Formula	Space group	System	experimental value	Method	Result
trigonal MoSSe	P3m1	As incorporated on the S sublattice (As_S) (site 4 of 4), 8.33% As	-	PBE+D3(BJ)	lattice parameter a 3.219 Å; unit cell dimension c 24.64 Å; doped-site bond distance d_avg, averaged over the 3 nearest neighbours 2.532 Å; volume change per atom -0.203 %
hexagonal WSeTe	P63mc	-	-	rVV10	lattice parameter a 3.473 Å; unit cell dimension c 13.69 Å; crystallographic density D_x 9.069 g/cc; mean nearest-neighbour distance 2.646 Å; average spacing between neighboring layers 6.846 Å
Sb2S3	-	free-standing 2D crystal	-	PBE	lattice parameter a 3.861 Å; length of lattice vector b 11.04 Å; mean nearest-neighbour distance 2.520 Å; height difference Δz between the highest and lowest atoms 4.985 Å; average nearest-neighbor distance for sulfur atoms 2.532 Å
tetragonal Zr3GeO8	I-42m	-	a = 5.005, c = 10.55 Å (neutron diffraction)	PBEsol	lattice parameter a 5.003 Å; unit cell dimension c 10.43 Å; crystallographic density D_x 6.035 g/cc; mean nearest-neighbour distance 1.946 Å; mean bond length at the Zr site for 4-fold coordination 2.084 Å
rhombohedral Al4C3	-	Hg incorporated on the Al sublattice (Hg_Al) (site 1 of 2), 1 in 16	-	r2SCAN	lattice parameter a 3.365 Å; unit cell dimension c 25.37 Å; doped-site bond distance d_avg, averaged over the 4 nearest neighbours 2.256 Å; volume change per atom 3.642 %
triclinic Bi3Sb3Se4Te5	P1	As incorporated on the Se sublattice (As_Se) (next to 3 Bi), 1 in 8	-	r2SCAN+D3(BJ)	lattice parameter a 4.180 Å; length of lattice vector b 10.46 Å; unit cell dimension c 11.21 Å; doped-site bond distance d_avg, averaged over the 3 nearest neighbours 2.804 Å; volume change per atom -1.515 %
half-Heusler SnCuMg	-	-	a = 6.262 Å (MgAgAs type)	PBE	lattice parameter a 6.249 Å; crystallographic density D_x 5.623 g/cc; mean nearest-neighbour distance 2.706 Å; mean bond length at the Cu site for 8-fold coordination 2.706 Å
iridarsenite (IrAs2)	P21/c	-	a = 6.055, b = 6.072, c = 6.159 Å (powder, on the paper's own axes), density 10.92 g/cm³ (iridarsenite)	r2SCAN	lattice parameter a 6.093 Å; length of lattice vector b 6.099 Å; unit cell dimension c 6.193 Å; crystallographic density D_x 10.71 g/cc; mean nearest-neighbour distance 2.444 Å; lattice parameter β (conventional cell) 112.9 deg
tetragonal ordered Hf0.5Zr0.5O2	I41/a	-	-	PBEsol	lattice parameter a 5.048 Å; unit cell dimension c 10.31 Å; crystallographic density D_x 8.438 g/cc; mean nearest-neighbour distance 2.060 Å
rhombohedral scandium aluminum oxide (ScAl3O6)	R3	Ti incorporated on the Sc sublattice (Ti_Sc), 1 in 4	-	PBE	lattice parameter a 4.948 Å; unit cell dimension c 13.36 Å; doped-site bond distance d_avg, averaged over the 6 nearest neighbours 2.078 Å; volume change per atom -0.430 %
trigonal ordered Mg0.5Zn0.5O	P3m1	-	-	PBEsol	lattice parameter a 3.265 Å; unit cell dimension c 15.41 Å
rhombohedral ordered In0.4Ga0.2Al0.4P	R3m	-	-	PBEsol	lattice parameter a 3.976 Å; unit cell dimension c 48.82 Å; crystallographic density D_x 3.787 g/cc; mean nearest-neighbour distance 2.394 Å; shortest interatomic distance 2.348 Å